At the DFT-PBEsol level, CaSnO3 (R-3) (at 9 GPa) shows a dilatation ΔV/V of -5.993 %.
At the rev-vdW-DF2 level, Cr₄OS₃Cl₄ (Pmm2, no. 25) shows a heat of formation of -1.08 eV atom⁻¹.
At the PBE+D3(BJ) level, Li₂CdGeO₄ (C2/m, no. 12) shows a CBM effective mass of 0.35 mₑ.
At the DFT-PBE level, hafnium nitride (HfN) (P6₃/mmc, no. 194) (remark: without LO-TO splitting) shows a top zone-centre optical mode of 646 cm-1.
At the DFT-HSE06 level, an atomically thin sheet of ordered W₀.₅Mo₀.₅Te₂ shows a theoretical energy gap of 1.64 eV.
At the DFT-PBE level, wurtzite zinc oxide (under 5 GPa) shows a lowest zone-center optical phonon frequency (negative if imaginary) of 91.24 cm-1.
At the DFT (LDA) level, HfO2 (Pca21) shows a cell volume per atom of 10.6 Å^3/atom. Experimentally, HfO2 (P21/c) has a volume of 11.53 Å³/atom (diffraction).
At the DFT-PBEsol level, Al5P4As (Imm2) (-2% uniaxial strain along [100]) shows a CBM effective mass of 0.32 mₑ.
According to DFT (LDA), TaNbN (P31m, no. 157) has a D(E) averaged from about 0.2 eV below to about 0.2 eV above E_F of 0.371 states/eV per atom.
At the DFT-PBEsol level, CsSrBr3 (Pnma) shows a heat of formation of -2.15 eV atom⁻¹.
At the DFT-PBEsol level, AuCu5Sn4Bi2 (Cm) (-2.25% biaxial strain in the (001) plane, other dimensions held) (remark: doubtful) shows a strain energy E_s of 14.36 meV atom⁻¹.
According to DFT-PBEsol, Cr₂AlAs (P2₁, no. 4) (+3% biaxial strain parallel to (100)) has a distance from Al to its farthest first-shell neighbor of 3.124 Å and a strain component in the direction normal to (100) of -2.036 %.